Simulation summary

crystal	space group	system	functional	remark	result	measured
beryllium phosphide (BeP₂)	C2/c	-	MGGAC	-	theoretical largest energy gap near the Fermi level 1.543 eV; theoretical E_LUMO − E_HOMO 1.543 eV	-
TlSnCl3	R3c	In substituting for Sn, 1 in 6	LDA	doubtful: the moment doesn't fit the electron count, so bands are partly filled on this k-mesh	theoretical largest energy gap near the Fermi level 1.072 eV; theoretical E_LUMO − E_HOMO 0.000 eV	-
orthorhombic Cd₂SnO₄	-	Br-for-O substitution (Br_O) (4-fold site), 1 out of 16	SevenNet-0+D3(BJ) (machine-learned potential)	-	substitutional energy 2.5 eV	-
barium calcium phosphide (BaCa₂P₂)	P3̄m1	(101̄1) surface plane, 3.6 Å thick layer	PBEsol	-	ionization energy 3.2 eV	-
ordered Hf₃Ta₂Al₀.₅Ga₀.₅C₂	Cm	-	r2SCAN	-	volume 16 Å³ per atom	-
Ga₂S₂Te	I4₁md	Ca-for-Ga substitution (Ca_Ga), Ca doping level: 6.25%	B3LYP	doubtful: the cells may differ in a second way, such as a distortion that only some of them made, so their differences needn't come from the stated change	theoretical largest energy gap near the Fermi level 2.364 eV	-
Cu₁₄ZnIn intermetallic	P4/mmm	neutral Cu-site vacancy (V_Cu) (site 5 of 5), supercell size: 32 atoms	PBEsol	-	DOS within ~0.4 eV of EF 0.304 states/eV per atom	-
In6ReSe7	R3	close pair	HISS	-	theoretical largest energy gap near the Fermi level 1.671 eV; theoretical E_LUMO − E_HOMO 1.671 eV; total spin magnetic moment of the cell 4 Bohr magnetons; maximum local spin moment 1.185 Bohr magnetons	-
hexagonal CrSi₂	-	Y-for-Cr substitution (Y_Cr), 1 out of 9	DD-r2SCANH	doubtful: the moment doesn't fit the electron count, so bands are partly filled on this k-mesh	theoretical E_LUMO − E_HOMO 0.000 eV; total spin magnetic moment of the cell 0.501 Bohr magnetons; maximum local spin moment 0.311 Bohr magnetons	-
titanium tungsten boride (TiWB₂)	Amm2	-	rVV10	-	DOS within ~0.2 eV of EF 0.210 states/eV per atom; mean magnitude of the group velocity on the Fermi surface 4.781 10⁵ m/s	-
IrNiCu₂ intermetallic	P4mm	(110) surface plane, 7.4 Å thick layer	PBEsol	-	DOS within ~0.2 eV of EF 1.081 states/eV per atom	-
bismuth rhodium bromide (BiRhBr₆)	C2	-	LDA	-	volume 29 Å³ per atom	-
HfZrTiS₃Se₃	Cm	-	r2SCAN+D3(BJ)	-	harmonic average of the effective mass of holes over crystal directions 0.270 mₑ; HfZr₂S₃Se₃–HfTi₂S₃Se₃ mixing energy (Cm endmembers as reference) 7.963 meV/atom	-
UOSe	P4/nmm	(100) surface plane, 5.7 Å thick layer	PBEsol	doubtful	DOS within ~0.2 eV of EF 2.084 states/eV per atom; spin polarization near the Fermi level 99.62 %	-
ScSeS	C2/m	neutral Sc antisite on the Se site (Sc_Se), supercell size: 36 atoms	r2SCAN	-	average outward displacement of the defect's nearest neighbors -0.345 angstrom; max. displacement of host atoms 0.421 angstrom	-
ordered LiSi₀.₅Ge₁.₅As₃	P1	-	PET-MAD-S 1.6 (machine-learned potential)	-	enthalpy of formation -0.2 eV atom⁻¹	-
YScPt2	P21/m	Ag substituting for Pt (10-fold site), 1 in 16	HSE06	-	DOS within ~0.4 eV of EF 0.427 states/eV per atom	-
Cr₁₂PdRh₃ intermetallic	Fm3̄	-	PET-OMat-S (machine-learned potential)	-	VRH shear modulus G 74.33 GPa; E_Hill 198.8 GPa; highest phonon frequency at q = 0 for the cell used in the calculation 269.1 cm-1; Cr₃Rh–Cr₃Pd mixing energy (Pm3̄n endmembers as reference) -1.000 meV/atom; Poisson's ratio (Voigt–Reuss–Hill average) 0.337; speed of sound (longitudinal, polycrystalline) 5.905 km s⁻¹	-
TiNbMoCu intermetallic	F4̄3m	-	AM05	-	DOS within ~0.4 eV of EF 0.897 states/eV per atom	-
thallium indium bismuth bromide (Tl₂InBiBr₆)	R3	Te-for-Br substitution (Te_Br) (site 2 of 2), 1 out of 18	HSE06	doubtful: it includes the strain energy of another functional's geometry	substitutional energy 1.9 eV	-
palladium tin phosphide (Pd₇SnP₂)	Fmmm	-	r2SCAN	-	lattice parameter a 5.619 angstrom; unit-cell parameter b 5.655 angstrom; unit-cell edge length c 19.54 angstrom	-
ordered Al₂Se₁.₅S₀.₅Te	Cm	-	PBEsol	-	enthalpy of formation -0.7 eV atom⁻¹	-
Sc₃Rh intermetallic	Pnma	-	SG4	-	DOS within ~0.4 eV of EF 1.051 states/eV per atom	-
Pt₆Cu₃NiAl₆ intermetallic	I4mm	-	EAM (force field)	doubtful: it relaxed to a cell whose proportions differ from the given one's by over 8%	volume 14 Å³ per atom	-
tantalum tungsten molybdenum phosphide (TaW₂MoP₄)	P3m1	Bi-for-W substitution (Bi_W) (site 1 of 2), 1 out of 8	PET-MAD-S 1.6 (machine-learned potential)	-	substitutional energy 4.7 eV	-
calcium iridium oxide (CaIrO₃)	R3̄	-	PBEsol+SOC	-	theoretical bandgap energy 0.0 eV	CaIrO3 (post-perovskite, Cmcm): band gap = 0.34 eV (resistivity)
NbSeI₃	C2/c	Sb-for-Se substitution (Sb_Se), 1 out of 8	HSE06+D3	-	theoretical largest energy gap near the Fermi level 1.008 eV; theoretical E_LUMO − E_HOMO 1.008 eV; total spin magnetic moment of the cell 1 Bohr magnetons; maximum local spin moment 0.327 Bohr magnetons	-
Nb₂Zn₃Ga intermetallic	R3̄m	-	HSEsol	-	DOS within ~0.4 eV of EF 0.327 states/eV per atom	-
lanthanum copper phosphide (LaCu₂P₂)	Fmmm	-	PBEsol	-	volume 16 Å³ per atom	-
ScAsS4	I-4	-	r2SCAN+D3(BJ)-ATM	-	harmonic average of the effective mass of holes over crystal directions 1.568 mₑ	-
MgAg₂SiS₄	I4̄2m	-	HSE06	-	theoretical lowest direct bandgap 2.726 eV; harmonic average of the effective mass of holes over crystal directions 1.098 mₑ	-
RhPoBr	C2/m	two-dimensional (2D) nanosheet, 2 ML	r2SCAN+rVV10	-	ionization energy 5.1 eV	-